Simulation summary

tetragonal RuNb, at 3 GPa by DFT-PBEsol -> length of lattice vector a 3.018 Å, lattice parameter c 3.353 Å, density 10.54 g/cm³, mean NN distance 2.714 Å, minimum first-shell distance around Ru 2.714 Å, maximum first-shell Ru–neighbour separation r_max 3.353 Å [observed: RuNb (P4/mmm) at ambient pressure: a = 3, c = 3.38 Å (diffraction)]
ZrHf2O6 in I4/mmm, tetragonal by DFT-PBEsol -> length of lattice vector a 3.561 Å, lattice parameter c 15.11 Å, density 9.435 g/cm³, mean NN distance 2.177 Å